Simulation summary

Formula	Symmetry	Functional	Result	experiment
K2Pb(SO4)2	R-3m	DFT-r2SCAN	electronic permittivity 2.84; refractive index 1.69; birefringence 0.084; reflectance below the gap 0.065; electronic polarisability 16.5 Å³ per formula unit; highest polar longitudinal frequency 1169 cm-1	refractive index = 1.712 (palmierite, at 589 nm)
Y4TiSi2O9F6	No. 63	DFT-r2SCAN	electronic permittivity 3.13; ionic permittivity 8.60; refractive index 1.77; birefringence 0.049; reflectance below the gap 0.077; electronic polarisability 27.6 Å³ per formula unit	-
beta-anhydrous magnesium chloride	No. 164	r²SCAN and r²SCAN+rVV10	electronic permittivity 2.76; ionic permittivity 2.44; refractive index 1.66; birefringence 0.067; reflectance below the gap 0.062; electronic polarisability 5.85 Å³ per formula unit	MgCl2 (chloromagnesite): refractive index = 1.675 (at 589 nm, anisotropic crystal)
Cs3B6H12S4Br	No. 186	DFT-HSE06	electronic permittivity 2.89; refractive index 1.70; birefringence 0.003; reflectance below the gap 0.067; electronic polarisability 38.4 Å³ per formula unit	-
C2H6MnO6P2	No. 2	r²SCAN+rVV10 and HSE06	electronic permittivity 2.67; ionic permittivity 2.75; refractive index 1.63; birefringence 0.059; reflectance below the gap 0.058; electronic polarisability 13.7 Å³ per formula unit	-
Sr2AlGeP	P21/m	DFT-HSE06	electronic permittivity 11.2; refractive index 3.35; birefringence 0.733; reflectance below the gap 0.292; electronic polarisability 26.2 Å³ per formula unit	-
ordered inverse spinel dizinc stannate	No. 91	DFT-r2SCAN	electronic permittivity 4.09; ionic permittivity 6.87; refractive index 2.02; birefringence 0.001; reflectance below the gap 0.114; electronic polarisability 9.81 Å³ per formula unit	Zn2SnO4 (Fd-3m): electronic permittivity = 4.06 (film, optical reflectance), refractive index = 2
SrGa2As2O7	No. 155	DFT-HSE06	electronic permittivity 2.96; refractive index 1.72; birefringence 0.103; reflectance below the gap 0.070; electronic polarisability 18.3 Å³ per formula unit	-